Computed values

Sc2PN [R-3m, #166]; N12; mean atomic volume: 13.9 A^3/atom
KO [P-62m]; PET-OMAD-S (machine-learned potential); mean atomic volume: 17.7 A^3/atom [lab value: KO (Cmce): volume = 19.10 Å³/atom (diffraction)]
cuprite Cu2O, under an applied pressure of 2 GPa; HSE06 hybrid DFT; mean atomic volume: 12.9 A^3/atom [lab value: Cu2O (Pn-3m) at ambient pressure: volume = 12.97 Å³/atom (diffraction)]
AgAlO2 [P63/mmc]; MACE-MPA-0 (machine-learned potential); mean atomic volume: 11.5 A^3/atom [lab value: volume = 11.09 Å³/atom (diffraction)]
Ti-Ag compound Ti2Ag [I4/mmm, #139]; TM; mean atomic volume: 16.9 A^3/atom
TlSe-type InKS2; PET-OMAD-S (machine-learned potential); mean atomic volume: 24.8 A^3/atom [lab value: InKS2 (C2/c): volume = 27.91 Å³/atom (diffraction)]
ordered Mg0.75Zn0.25O [R-3m, #166], ε_[1-100] = +0.8%, uniaxial; rigid-ion Morse (force field); mean atomic volume: 9.4 A^3/atom
Ti-Ni-Ga compound TiNi4Ga [Cmmm, #65]; SevenNet-0 (machine-learned potential); mean atomic volume: 12.8 A^3/atom
ZnCu2SiS2Se2 [Fmm2, #42]; PET-MAD-S 1.6 (machine-learned potential); mean atomic volume: 19.5 A^3/atom
Pb3SiO8 [Cmmm, #65]; SCAN+rVV10; mean atomic volume: 12.2 A^3/atom
CdPb4Se2Te3 [R3m, #160]; GFN1-xTB (tight binding); mean atomic volume: 28.2 A^3/atom
Mg2FeH6 (magnesium iron hydride) [Fm-3m, #225]; r2SCAN meta-GGA; mean atomic volume: 7.1 A^3/atom [lab value: volume = 7.38 Å³/atom (diffraction)]
Rh-In-Sn compound Rh2In2Sn [P-3m1, #164], (0001)-plane biaxial strain: -3%; r2SCAN meta-GGA; mean atomic volume: 18.6 A^3/atom
ordered PbSe0.5S0.5 [C2/m, #12]; DFT (PBEsol); mean atomic volume: 27.0 A^3/atom
TiFe2Co2Au [Imm2]; CHGNet 0.3.0 (machine-learned potential); mean atomic volume: 12.9 A^3/atom
SbTe2Se3 [Pm, #6]; PET-OMAD-S (machine-learned potential); mean atomic volume: 26.4 A^3/atom
PtZrGeSi [Pmn2_1, #31]; HSE06 hybrid DFT; mean atomic volume: 16.8 A^3/atom
Ca2Sb2O7 [C2/m, #12]; DFT (PBEsol); mean atomic volume: 16.1 A^3/atom [lab value: Ca2Sb2O7 (Fd-3m): volume = 12.27 Å³/atom (diffraction)]
Ca-La-Pd-Zn compound CaLaPdZn [F-43m, #216]; HSE06 hybrid DFT; mean atomic volume: 24.8 A^3/atom
GeSi6C [R3m, #160], ε_[1-100] = +0.8%, uniaxial; PET-OMat-S (machine-learned potential); mean atomic volume: 18.4 A^3/atom
Hf-Au-In compound HfAuIn [F-43m, #216]; MS0; mean atomic volume: 21.6 A^3/atom
K2PbHfTe4 (potassium lead hafnium telluride) [P2/m, #10], under an applied pressure of 1.5 GPa; PET-OMAD-S (machine-learned potential); mean atomic volume: 32.4 A^3/atom
Ti-Rh-Cu compound TiRhCu [I4mm, #107]; r2SCAN+rVV10; mean atomic volume: 13.6 A^3/atom
ordered La3PSe1.5S0.5 [C2, #5]; r2SCAN meta-GGA; mean atomic volume: 27.8 A^3/atom